GGA-PBEsol run on rhombohedral ordered Ga0.75Al0.25N in R3m, No. 160 finished: mean atomic volume = 11 Å³ per atom
WC run on cubic ScCuCoGa in F-43m, No. 216 finished: mean atomic volume = 14 Å³ per atom
r²SCAN run on rhombohedral ordered PbSe0.5Te0.5 in R-3m, No. 166, ε_biax = -3% in the (0001) plane finished: mean atomic volume = 31 Å³ per atom
GGA-PBEsol run on Hf2S in P63/mmc, -1.2% uniaxial strain along [11-20] finished: mean atomic volume = 19 Å³ per atom
GGA-PBEsol run on monoclinic Ta5Ru in C2/m, No. 12, under uniaxial strain of -1.5% in the [010] direction finished: mean atomic volume = 17 Å³ per atom
PET-OMAD-S (machine-learned potential) run on zinc-blende BeS in F-43m, No. 216 finished: mean atomic volume = 14 Å³ per atom
GGA-PBEsol run on hexagonal TaRhP in P-62m, No. 189 finished: mean atomic volume = 14 Å³ per atom
GGA-PBEsol run on tetragonal Co2AlGe in P4/mmm, No. 123 finished: mean atomic volume = 11 Å³ per atom
BLYP run on tetragonal HfSiO4 in I41/amd, No. 141 finished: mean atomic volume = 11 Å³ per atom [lab value: volume 10.73 Å³/atom (diffraction)]
GGA-PBEsol run on trigonal Ni3CuAl2 in P3m1, No. 156 finished: mean atomic volume = 12 Å³ per atom
MS2 run on FeSi2 in Fm-3m finished: mean atomic volume = 13 Å³ per atom [lab value: FeSi2 (P4/mmm): volume 12.88 Å³/atom (diffraction)]
PET-OMat-S (machine-learned potential) run on tetragonal InAl2P2Bi in I-4m2, No. 119 finished: mean atomic volume = 26 Å³ per atom
DFT-LDA run on cubic NiRh3Al8 in Pm-3m, No. 221 finished: mean atomic volume = 16 Å³ per atom
r²SCAN+rVV10 run on CdPbSeTe in P3m1 finished: mean atomic volume = 34 Å³ per atom
r²SCAN+SOC run on tetragonal AgCdSn in I4mm, No. 107 finished: mean atomic volume = 22 Å³ per atom
r²SCAN run on rhombohedral ordered Mg0.6Hg0.4Te in R3m, No. 160 finished: mean atomic volume = 34 Å³ per atom